First-principles data

When CePt3Si (space group P4mm) is calculated with r²SCAN, the average volume per atom is 18.4 Å³ per atom. We ran r²SCAN on ZrAl₄C₄ (space group #164) and found that its average volume per atom is 11.8 Å³ per atom. When RhPdAs (space group #129) is calculated with r²SCAN, the average volume per atom is 15.5 Å³ per atom. We ran r2SCAN+rVV10 on Fe₂AuGaTe₄ (space group #121) and found that its average volume per atom is 28.4 Å³ per atom. When TiNiH₃ (space group #63) is calculated with r²SCAN, the average volume per atom is 6.8 Å³ per atom. When Y₃HfN₄ (space group #12) is calculated with r²SCAN, the average volume per atom is 13.7 Å³ per atom. When FeCo₈ (space group #139) is calculated with r²SCAN, the average volume per atom is 11.0 Å³ per atom. When TaRuBe₄ (space group #216) is calculated with MS2, the average volume per atom is 10.1 Å³ per atom. When Sr₂SeCl₂ (space group #164) is calculated with r²SCAN, the average volume per atom is 29.6 Å³ per atom. When Ca₂Ga₇Ge (space group #115) is calculated with r²SCAN, the average volume per atom is 20.2 Å³ per atom. When HfTa₂B₂ (space group #127) is calculated with r²SCAN, the average volume per atom is 13.1 Å³ per atom. We ran r²SCAN on BaCoO₂ (space group #152) and found that its average volume per atom is 16.6 Å³ per atom. When it is measured, the volume is 16.62 Å³/atom (diffraction). When Ag2CdGeSe4 (space group I-4) is calculated with r²SCAN, the average volume per atom is 26.5 Å³ per atom. When PtVO₄ (space group #109) is calculated with r2SCAN+U+rVV10, the average volume per atom is 10.3 Å³ per atom. We ran HSE06 on CuSc₅S₈ (space group #216) and found that its average volume per atom is 21.2 Å³ per atom. We ran r²SCAN on TiFe₅ (space group #65) and found that its average volume per atom is 12.2 Å³ per atom. When Zr3TlC2 (space group P63/mmc) is calculated with r²SCAN, the average volume per atom is 16.7 Å³ per atom. We ran r²SCAN on ZrFe₄As₂ (space group #136) and found that its average volume per atom is 14.1 Å³ per atom. When BaGdSb (space group #139) is calculated with r²SCAN, the average volume per atom is 36.7 Å³ per atom. When Ca₃AsBr₃ (space group #221) is calculated with r²SCAN, the average volume per atom is 29.7 Å³ per atom. When ThNbC₂ (space group #166) is calculated with r²SCAN, the average volume per atom is 14.6 Å³ per atom. When HfSnO₄ (space group #13) is calculated with r²SCAN, the average volume per atom is 12.1 Å³ per atom. When Ti₂VO₅ (space group #63) is calculated with r2SCAN+U, the average volume per atom is 11.6 Å³ per atom. We ran r2SCAN+rVV10 on AcBi3S6 (space group P21/m) and found that its average volume per atom is 25.4 Å³ per atom.